DFT results

At the SevenNet-0 (machine-learned potential) level, ordered W0.8Mo0.2N (P-6m2) (-1% equibiaxial strain in (0001)) shows an energy difference ΔE with respect to the unstrained lattice of 5.134 meV per atom and an average in-plane stress (σxx + σyy)/2 (tensile > 0) of -8.156 GPa.
According to PBE+D3(BJ), BaAgAs (P63/mmc) has an atomic volume of 27 Å^3/atom. As measured, it has a volume of 27.32 Å³/atom (diffraction).
At the PBE+D3(BJ) level, AlB5P6 (Amm2) shows an electronic DOS in a window of about ±0.4 eV centered on the Fermi energy of 0.063 states/eV per atom.
According to GGA-PBEsol, an isolated sheet of YCl3 has a calculated bandgap of 5.0 eV.
At the GGA-PBE level, ZnO (F-43m) (remark: without LO-TO splitting) shows a highest Γ-point phonon frequency of 359 cm⁻¹. Measurements on ZnO (P63mc) find a highest zone-centre phonon of 552 cm⁻¹ (the silent B1 mode, at 10 K, by inelastic neutron scattering, on a single crystal).
At the HSE06@PBE level, CdZn3SSe3 (R3m) shows a calculated direct band gap of 2.167 eV.
At the LDA level, CsHgSbSe3 (Cmc21) (-2% equibiaxial strain in (100)) shows an effective mass of electrons of 0.19 m₀.
At the vdW-DF level, CuFeP (P-62m) (at 6 gigapascals) shows an electronic DOS in a window of about ±0.2 eV centered on the Fermi energy of 0.509 states/eV per atom, a spin polarization P close to the Fermi level of 9.11 % and a maximum local spin moment of 1.856 μB.